Computed values

At the rVV10 level, NbFeTe2Se2 (space group P-6m2, no. 187) shows a lowest ω_opt(Γ) (< 0 if imaginary) of 14.24 cm^-1.
At the PW91 level, PdSi (space group Fm-3m) shows a mean density of states in a window of roughly ±0.2 eV centred on EF of 0.524 states/eV per atom, an avg. Fermi velocity vF of 9.556 10⁵ m/s and a relative energy E_rel (reference: P213 structure) of 258.9 meV atom⁻¹.
At the DFT-PBEsol level, indium(III) phosphide (space group Immm, no. 71) shows a V/N of 20.8 A^3/atom. In experiments on InP (F-43m), the volume is 25.27 Å³/atom (diffraction).
According to DFT-PBE, Nb5TaAsP5 (space group Cm, no. 8) (biaxial ε∥ = +2.25%, (010) plane) has a calculated energy gap of 0.00 eV.
According to DFT-PBEsol, RuCoSi2 (space group P4/mmm) (+1.5% biaxial strain in the (001) plane) has a mean density of states in a window of roughly ±0.2 eV centred on EF of 0.463 states/eV per atom, an elastic strain energy of 7.692 meV atom⁻¹ and a half-trace of the in-plane stress tensor (compression negative) of 7.153 GPa.
According to DFT-PBEsol, CdPbS2 (space group R-3m, no. 166) (remark: doubtful) has a mean clamped-ion dielectric constant of 12.80 and a mean long-wavelength refractive index of 3.578.
According to WC, MnPtNi6 (space group P4/mmm) has a mean density of states in a window of roughly ±0.2 eV centred on EF of 1.490 states/eV per atom, a spin polarisation near the Fermi level of -36.40 % and a largest single-site spin moment (m_max) of 3.197 Bohr magnetons.
At the r2SCAN+D4 level, AuNaC2N2 (space group R-3, no. 148) shows an average electron effective mass of 0.24 m0.
At the DFT-PBE level, Au2Mg (space group Fd-3m, no. 227) shows a mean density of states in a window of roughly ±0.2 eV centred on EF of 0.410 states/eV per atom.
According to DFT-PBE, Zn2Mg5O7 (space group I4/mmm, no. 139) (-1.2% uniaxial deformation along [001]) has an a of 3.036 Å, a cell length c of 29.53 Å, a crystal density of 4.443 g/cm³, a nearest-neighbor distance averaged over all atoms of 2.102 Å, a min. Mg–1NN distance of 2.082 Å and a longest center-to-vertex distance in the Mg coordination polyhedron of 2.147 Å.
At the DFT-PBE level, Pb2LiO6I (space group Fm-3m, no. 225) (biaxial ε∥ = -1.5%, (111) plane) shows an average electron effective mass of 0.87 m0.
According to DFT-PBE, AlGaTi2 (space group P4/mmm, no. 123) (+3% uniaxial deformation along [110]) has an avg. transverse strain εT of -0.869 %.